DFT results

1. Cr4Ru in I4/m, ε_biax = -3% in the (100) plane: GGA-PBEsol DOS within ~0.2 eV of EF 1.112 states/eV per atom, elastic strain energy 32.59 meV/atom, mean in-plane normal stress in the tension-positive convention -15.39 GPa
2. Ti2Cu3 in P4/nmm: MACE-MPA-0 (machine-learned potential) average volume per atom 13.9 Å3/atom; vs experiment: volume 13.67 Å³/atom (diffraction)
3. K2Ga2As3 in P2_1/c, +1.5% strain applied along the [100] axis: DD-PBE0 computed smallest valence-to-conduction band gap at the same k-point 1.637 eV
4. strontium stannate in Imma, +2.4% strain applied along the [010] axis: mTASK (remark: doubtful) harmonic mean of the directional hole effective masses 1.643 m_0